crystal	space group	system	theory	remark	result	measured
CuZr2NbS6	P312, no. 149	-	r2SCAN+rVV10	-	energy of formation -1.39 eV per atom	-
YHfO2N	P212121, no. 19	-	HSE	-	computed least direct gap 4.50 eV	-
Mn2CrF6	P21/c, no. 14	-	r2SCAN+U	-	volume 13.0 Å³ per atom	-
Ba3MnFe2O9	R3m	-	r²SCAN	-	energy of formation -2.37 eV per atom	-
Mn(OH)4	Pc, no. 7	-	r2SCAN+rVV10	-	net moment 0.00 μB per atom	-
monoclinic Fe(SO4)(OH)	C2/c, no. 15	-	GGA-PBE	-	density 3.07 g/cm³; cohesive energy 4.45 eV/atom	-
Bi4CdSe7	P-3m1, no. 164	-	optB86b-vdW	-	net moment 0.00 μB per atom	-
LiTlSe2	P-3m1, no. 164	-	r²SCAN	-	net moment 0.00 μB per atom	-
RuIn3	P42/mnm, no. 136	-	DD-r2SCANH with spin-orbit coupling	-	computed band gap 0.55 eV	-
TlLuSe2	P-3m1, no. 164	-	r2SCAN+rVV10	-	energy of formation -1.51 eV per atom	-
BeMnSiO4	P21, no. 4	-	r2SCAN+U	-	volume 10.8 Å³ per atom	-
Ca5Fe3O12	P-1, no. 2	-	r2SCAN+U	-	volume 11.4 Å³ per atom	-
Ba6V2O11	Pm, no. 6	-	r²SCAN	-	density 5.74 g/cm³; energy above competing phases 150 meV/atom; cohesive energy 5.65 eV/atom	-
NbMnP	P-62m, no. 189	-	r²SCAN	-	lead of parallel spins over the best other order -217 meV per magnetic atom	-
tetragonal Na3PS4	P-421c, no. 114	-	GGA-PBE	-	volume 22.1 Å³ per atom	volume 21.44 Å³/atom (300 K, diffraction)
V2WRuP4	P21, no. 4	-	r²SCAN	-	volume 13.7 Å³ per atom	-
K3GdF6	P21/c, no. 14	-	r2SCAN+rVV10	-	volume 18.4 Å³ per atom	-
Fe4BeSi4	I4mm, no. 107	-	r²SCAN	-	volume 9.9 Å³ per atom	-
CsNiO2	I-42d, no. 122	-	r2SCAN+U	-	density 5.27 g/cm³	-
MnFe2Sb2O10	C2	-	r2SCAN+U	-	energy of formation -1.66 eV per atom	-
CuB6S3	R-3, no. 148	-	r²SCAN	-	density 3.10 g/cm³; cohesive energy 5.17 eV/atom	-
Mn3FeSe5	P1, no. 1	-	HSE	-	computed band gap 0.21 eV	-
Li3Ca3AsP2	P-62m, no. 189	-	r²SCAN	-	bulk modulus 51 GPa	-
LaRhSe	P213, no. 198	-	r2SCAN+rVV10	-	energy of formation -1.24 eV per atom	-
Ni2Mn3F10	C2/m, no. 12	transition: Curie	r2SCAN+U fit to orders	-	Curie-Weiss temperature by the fit to orders -46 K; magnon bandwidth by the fit to orders 27 meV; spin-wave stiffness by the fit to orders 39 meV Å²	-
Nd2O2(O2)	C2/m, no. 12	-	HSE	4f levels left out	computed band gap 5.18 eV	-
Li2Hg3S4	P-1, no. 2	-	PET-MAD, harmonic (on a structure that the potential relaxed and DFT didn't)	-	lowest optical phonon at Γ (negative if imaginary) by a learned potential 29 cm⁻¹; highest phonon at Γ without the LO shift by a learned potential 380 cm⁻¹; lowest phonon among the waves that double the cell (negative if imaginary) by a learned potential 14 cm⁻¹; most imaginary phonon (negative, or 0 if there is none) by a learned potential 0 cm⁻¹; top of the phonon spectrum by a learned potential 403 cm⁻¹; mean phonon frequency by a learned potential 189 cm⁻¹	-
Co4U2O9	P3c1, no. 158	-	r2SCAN+U	-	largest atomic moment 2.61 μB; magnetisation 0.00 T; lead of parallel spins over the best other order -12 meV per magnetic atom	-
TaWTe4	Pmn21, no. 31	-	r2SCAN+rVV10	-	energy of formation -0.26 eV per atom	-
rhombohedral BaBiO3	R-3, no. 148	-	mBJ	-	computed excess of the least direct gap over the band gap in mBJ 0.92 eV	-
Cs2TaBr4F2	C2/m, no. 12	-	r2SCAN+rVV10	-	density 4.68 g/cm³; energy above competing phases 21 meV/atom; cohesive energy 4.13 eV/atom	-
LaPtGe	P-6m2, no. 187	-	r²SCAN	-	density 9.78 g/cm³; energy above competing phases 30 meV/atom; cohesive energy 5.67 eV/atom; states at Fermi level 0.74 per eV per atom	-